Simulation summary

1. rhombohedral C$_{6}$H$_{12}$N$_{3}$OP [R3m], under an applied pressure of 8 GPa: HSE06+D3 a-axis length 8.452 Å, unit cell dimension c 6.956 Å, ρ 2.005 g/cm³, ⟨d$_{NN}$⟩ 1.167 Å, shortest center-to-vertex distance in the C coordination polyhedron 1.082 Å, longest C–neighbour distance in the first coordination sphere 1.090 Å [measured: C6H12N3OP (R3m) at ambient pressure: a = 9.28, c = 7.301 Å (diffraction)]
2. C5H4Br2OS2 [C2/c]: r2SCAN+D3(BJ) a-axis length 14.88 Å, cell length b 7.856 Å, unit cell dimension c 7.378 Å, ρ 2.429 g/cm³, ⟨d$_{NN}$⟩ 1.364 Å, lattice angle β of the conventional cell 105.4 ° [measured: a = 14.903, b = 7.88, c = 7.401 Å (single crystal, 100 K, single-crystal diffraction, on the paper's own axes)]
3. inverse Heusler Mn2CoGe [F-43m], +3.6% uniaxial strain along [110]: vdW-DF-cx (remark: doubtful) electronic DOS in a window of about ±0.2 eV centered on the Fermi energy 0.812 states/eV per atom, Fermi-surface average of v$_{F}$ 1.252 10⁵ m/s, spin polarization ratio near the Fermi energy 92.12 %, highest spin moment of any atom 2.689 μ_B
4. tetragonal UCoGa$_{5}$ [P4/mmm]: DFT (PBEsol) volume 16.6 A^3/atom [measured: volume 17.21 Å³/atom (diffraction)]
5. tetragonal VRh$_{2}$ [I4/mmm]: DFT (PBEsol) (remark: without LO-TO splitting) top zone-centre optical mode 291 1/cm
6. tin disulfide, 2D sheet: CHGNet 0.3.0 (machine-learned potential) lowest zone-center optical phonon frequency (negative if imaginary) 161.0 1/cm
7. hexagonal BrI [P6$_{3}$/mmc]: rev-vdW-DF2 volume 47.7 A^3/atom
8. monoclinic ordered Hf$_{0.5}$Ti$_{0.5}$S$_{1.5}$Se$_{0.5}$ [Pm]: HSE06+D3(BJ) theoretical direct gap E$_{g}$,dir 0.900 eV
9. Ni4In5 [I4/mmm]: DFT (LDA) (remark: doubtful: it includes the strain energy of another functional's geometry) enthalpy of formation 0.20 eV atom⁻¹
10. hexagonal Sc$_{3}$SnO$_{2}$ [P6$_{3}$/mmc], in the unit cell of Sc$_{3}$SnN$_{2}$: DFT (PBEsol) electronic DOS in a window of about ±0.4 eV centered on the Fermi energy 0.504 states/eV per atom, polycrystalline shear modulus in the Voigt-Reuss-Hill approximation 75.00 GPa, Young's modulus (Voigt–Reuss–Hill average) 186.1 GPa, elastic stiffness constant C$_{11}$ 215.6 GPa, elastic stiffness constant C$_{12}$ 61.39 GPa, elastic stiffness constant C$_{13}$ 79.46 GPa
11. orthorhombic TaCo [Cmcm]: MACE-MPA-0 (machine-learned potential) volume 14.2 A^3/atom
12. orthorhombic MnGaB [Cmmm]: DFT (r2SCAN) theoretical band gap 0.00 eV
13. cubic Sn$_{3}$P$_{4}$ [P$\bar{4}$3m]: hybrid DFT (HSE06) volume 25.0 A^3/atom
14. monoclinic InZnBi [Cm]: DFT (r2SCAN) (remark: doubtful: it relaxed to a cell whose proportions differ from the given one's by over 8%) electronic DOS in a window of about ±0.2 eV centered on the Fermi energy 0.396 states/eV per atom
15. MoCu3S4 [P-43m]: DFT (r2SCAN) volume 20.3 A^3/atom
16. BaAuBi [P63/mmc]: DFT (r2SCAN) volume 33.1 A^3/atom [measured: volume 31.84 Å³/atom (diffraction)]
17. LaCuAuGe2 [I-4m2]: vdW-DF3-opt1 volume 19.2 A^3/atom
18. KO [Cmce], -1.5% uniaxial strain along [100]: hybrid DFT (HSE06) theoretical band gap 4.03 eV
19. monoclinic ordered InTa$_{0.5}$Nb$_{0.5}$O$_{4}$ [P2]: DD-RSH-CAM theoretical band gap 5.94 eV
20. orthorhombic Zn$_{3}$MnO$_{4}$ [Pmmm]: MACE-MPA-0 (machine-learned potential) volume 10.6 A^3/atom
21. hexagonal NaCaLuH$_{6}$ [P$\bar{6}$]: BEEF-vdW hole effective mass (harmonic mean over directions) 1.724 m0
22. Al5Ga2P6As [R3m], at 2 GPa: DFT (PBEsol) volume 20.2 A^3/atom
23. trigonal RaAs$_{2}$O$_{6}$ [P$\bar{3}$1m], +1.6% uniaxial strain parallel to [1$\bar{1}$00]: hybrid DFT (HSE06) electron effective mass m* 0.40 m0
24. zinc-blende GaN [F-43m], -0.8% uniaxial strain along [110]: hybrid DFT (HSE06) ρ 6.140 g/cm³, ⟨d$_{NN}$⟩ 1.943 Å, shortest center-to-vertex distance in the N coordination polyhedron 1.943 Å, longest N–neighbour distance in the first coordination sphere 1.947 Å, average transverse strain 0.197 % [measured: unstrained GaN (zincblende, F-43m): density 6.095 g/cm³]